Simulation summary

Compound & Space group & Method & Remark & Result & experiment \\
\hline
KLiPO3F & #173 & DFT-HSE06 & - & theoretical Eg^dir 6.82 eV; mass density 2.31 g/cc & - \\
Ra2LaBiO6 & #12 & DFT-HSE06 & - & theoretical Eg^dir 3.72 eV & - \\
Sm4N2S3 & #12 & DFT-HSE06 & 4f levels left out & theoretical Eg^dir 2.12 eV & - \\
Ba2PtO2 & #139 & DFT-HSE06 & - & theoretical Eg^dir 1.57 eV; mass density 8.24 g/cc; E_hull (compound itself excluded from the hull) 12 meV per atom & - \\
dicalcium plumbide (Ca2Pb) & #62 & DFT-HSE06 & - & theoretical Eg^dir 0.36 eV & band gap 0.46 eV (temperature dependence of resistivity) \\
Li4Sc2P3Cl & #164 & DFT-HSE06 & - & theoretical Eg^dir 0.99 eV & - \\
NaMgBi & #129 & DFT-PBE & - & theoretical Eg^dir 0.11 eV & - \\
PbScO2F & Imma & DFT-HSE06 & - & theoretical Eg^dir 3.85 eV & - \\
Li5BiI4 & #12 & DFT-HSE06 & - & theoretical Eg^dir 1.62 eV & - \\
lithium aluminum telluride (LiAlTe2) & #122 & HSEsol & - & theoretical Eg^dir 2.96 eV; mass density 4.11 g/cc; E_hull (compound itself excluded from the hull) -61 meV per atom & - \\
TbYCl6 & #174 & DFT-HSE06 & 4f levels left out & theoretical Eg^dir 5.36 eV & - \\
SrCu2O4 & #88 & DFT-PBE & - & theoretical Eg^dir 0.70 eV & - \\
CsCoS2 & #71 & r²SCAN+rVV10 & - & theoretical Eg^dir 0.37 eV & - \\
lithium metaborate (LiBO2) & #36 & DFT-HSE06 & - & theoretical Eg^dir 9.06 eV; mass density 3.00 g/cc; E_hull (compound itself excluded from the hull) 72 meV per atom & LiBO2 (P21/c): optical gap 7.56 eV (vacuum-UV transmission cutoff); LiBO2 (phase not stated): density 2.18 g/cm³ (298 K, monoclinic) \\
LuOF & R-3m & HSE06+D3 & - & theoretical Eg^dir 7.09 eV; mass density 9.48 g/cc; E_hull (compound itself excluded from the hull) 10 meV per atom & - \\
CdClF & P213 & DFT-HSE06 & - & theoretical Eg^dir 4.58 eV & - \\